First-principles data

Measurements on SiO2 (amorphous) find an electron mass of 0.5 m_e (film, tunnelling effective mass, thermally grown thin oxide, Fowler-Nordheim tunnelling). At the DFT-PBE level, beta-cristobalite SiO₂ (Fd3̄m, cubic) shows a m_e* of 0.59 mₑ.
Experiment gives PdAs2 (Pa-3) a volume of 17.87 Å³/atom (diffraction). At the SevenNet-0 (machine-learned potential) level, PdAs₂ (Pa3̄, cubic) shows an average volume per atom of 18.9 Å³ per atom.
Experiment gives In0.2Al0.8N (alloy, P63mc) a band gap of 4.24 eV (film, along c, 300 K, spectroscopic ellipsometry). According to mBJ, ordered In₀.₂Al₀.₈N (R3̄m, rhombohedral) has a computed smallest valence-to-conduction band gap at the same k-point of 4.179 eV.
At the DFT-PBEsol level, Fe₄Co₃Pt (Cmmm, orthorhombic) shows a net magnetic moment μ of 2.14 μ_B/atom.
At the MACE-MPA-0+D3(BJ) (machine-learned potential) level, GaAlNP (P3m1, trigonal) (-3% [112̄0] uniaxial strain) shows a strain-induced change in total energy of 4.614 meV atom⁻¹ and an applied uniaxial stress (σ > 0 for tension) of -3.206 GPa.
At the PW91 level, TiSiO4 (Cmmm) shows a minimum optical phonon frequency ω_min at the Γ point (imaginary modes negative) of 52.94 cm^-1.
At the DFT-PBE level, ordered Si₀.₅Ge₀.₃₇₅Sn₀.₁₂₅ (Pm, monoclinic) (biaxially strained by -0.75% in the (100) plane) shows a distance from Sn to its farthest first-shell neighbor of 2.641 Å and a perpendicular strain ε_⊥ along the (100) normal of 0.268 %.
According to DFT-PBE, InGaSbAs (Pmm2) has an average volume per atom of 29.8 Å³ per atom.
According to SCAN, fcc Ti has a density of states N(E) averaged over approximately E_F ± 0.2 eV of 1.588 states/eV per atom and a Fermi velocity averaged over the Fermi surface of 3.484 10⁵ m/s.
At the PET-OMAD-S (machine-learned potential) level, Pd (Fm-3m) (-3% biaxial strain in the (110) plane, other dimensions held) shows a strain-induced change in total energy of 39.41 meV atom⁻¹ and a mean in-plane normal stress in the tension-positive convention of -15.54 GPa.
According to DFT-PBEsol, Li2ZrMoO4 (P-6m2) has an average volume per atom of 9.8 Å³ per atom.
At the PBE0 level, B₄N₃P (P6̄m2, hexagonal) shows a computed smallest valence-to-conduction band gap at the same k-point of 0.977 eV.
According to MACE-MPA-0 (machine-learned potential), Ti₂AgZn (P4/mmm, tetragonal) has a formation enthalpy of -0.05 eV atom⁻¹.
According to DFT-PBEsol, Fe9PtPd2 (P4/mmm) (-1% biaxial strain in the (001) plane) has an a-axis lattice constant of 3.648 Å, a c lattice constant of 11.24 Å, a density of 10.11 g cm⁻³, a mean NN distance of 2.579 Å, a minimum distance from Fe to its nearest neighbors of 2.579 Å and a distance from Fe to its farthest first-shell neighbor of 2.619 Å.
At the DFT-PBEsol level, CoNi₃GeSi₃ (Pm, monoclinic) (biaxially strained by +3% in the (010) plane) shows a density of states N(E) averaged over approximately E_F ± 0.2 eV of 0.319 states/eV per atom, a strain-induced change in total energy of 5.503 meV atom⁻¹ and a mean in-plane normal stress in the tension-positive convention of 2.827 GPa.
According to revPBE, Sr₂N (R3̄m, rhombohedral) (remark: doubtful: it includes the strain energy of another functional's geometry) has a formation enthalpy of -0.41 eV atom⁻¹.
In experiments on SrZrO3 (Pnma), the formation enthalpy is -422.6 kcal/mol (298 K). According to SevenNet-l3i5 (machine-learned potential), SrZrO3 (Imma) has a formation enthalpy of -3.24 eV atom⁻¹.
According to DFT (LDA), ordered Ba₀.₅Ca₀.₅PbO₃ (P4/mmm, tetragonal) has a formation enthalpy of -1.90 eV atom⁻¹.
According to PBEsol+SOC, Ge5Si7 (P3m1) (remark: doubtful: the gap is so narrow that the bands may be crossed or inverted) has a computed smallest valence-to-conduction band gap at the same k-point of 0.227 eV.
In experiments on SnSe2 (P-3m1), the formation enthalpy is -124.7 kJ/mol (298 K). At the PBE+D3(BJ) level, SnSe₂ (P6₃/mmc, hexagonal) shows a formation enthalpy of -0.17 eV atom⁻¹.
According to MACE-MPA-0 (machine-learned potential), SnPbGe₂ (P4̄m2, tetragonal) (biaxially strained by -1% in the (110) plane) has a strain-induced change in total energy of 0.805 meV atom⁻¹ and a mean in-plane normal stress in the tension-positive convention of -0.429 GPa.
At the WC level, TiHf₂NbO₈ (Cmmm, orthorhombic) (biaxially strained by +2.4% in the (001) plane) (remark: doubtful) shows a density of states N(E) averaged over approximately E_F ± 0.4 eV of 0.298 states/eV per atom and a degree of spin polarisation around E_F of 48.64 %.
At the MACE-MPA-0 (machine-learned potential) level, WMoN2 (Pmm2) shows a Hill-averaged shear modulus G_H of 210.2 GPa and a polycrystalline Young's modulus (Hill) of 543.7 GPa.
According to LAK, Pb₂SbVO₆ (Amm2, orthorhombic) (-1% [010] uniaxial strain) has a density of states N(E) averaged over approximately E_F ± 0.2 eV of 0.239 states/eV per atom, a degree of spin polarisation around E_F of 83.43 % and a largest local spin magnetic moment μ_spin of 1.616 μB.
In the lab, unstrained Y2O3 (cubic, Ia-3) shows a band gap of 5.6 eV. At the DFT (r2SCAN) level, Y2O3 (P21/m) (+1.5% biaxial strain in the (010) plane) shows a computed band gap of 3.36 eV.
Experiment gives SiC (β, cubic, F-43m) a formation enthalpy of -65.3 kJ/mol (298 K). At the PET-OMat-S (machine-learned potential) level, 19H-SiC shows a formation enthalpy of -0.26 eV atom⁻¹.
At the GLLB-SC level, ordered Mg₀.₅Zn₀.₅O (Pm, monoclinic) (biaxially strained by +1% in the (010) plane) shows a m_e* of 0.36 mₑ.
Experimentally, WSe2 (P63/mmc) at ambient pressure has a volume of 20.15 Å³/atom (diffraction). According to GFN1-xTB (tight binding), 3R-WSe₂ (pressurized to 1 GPa) has an average volume per atom of 18.4 Å³ per atom.
At the PET-MAD-S 1.6 (machine-learned potential) level, ordered Sn₀.₅Si₀.₅O₂ (P2₁, monoclinic) (biaxially strained by -0.5% in the (010) plane) shows a strain-induced change in total energy of 0.134 meV atom⁻¹ and a mean in-plane normal stress in the tension-positive convention of -0.298 GPa.
Experiment gives CoPt (P4/mmm) a volume of 13.34 Å³/atom (diffraction). At the MEAM (force field) level, L11 CoPt shows an average volume per atom of 13.6 Å³ per atom.
In experiments on unstrained CaCH2O3Cl (C2/m), the volume is 11.88 Å³/atom (diffraction). According to DFT-PBEsol, novgorodovaite (CaCH₂O₃Cl) (biaxially strained by -1.5% in the (001) plane) has an average volume per atom of 11.4 Å³ per atom.
At the DFT-PBE level, Ge3SiO8 (Immm) (-3.6% uniaxial strain along [100]) shows an a-axis lattice constant of 5.501 Å, a b of 6.343 Å, a c lattice constant of 6.353 Å, a density of 5.604 g cm⁻³, a mean NN distance of 1.818 Å and a minimum distance from Si to its nearest neighbors of 1.765 Å.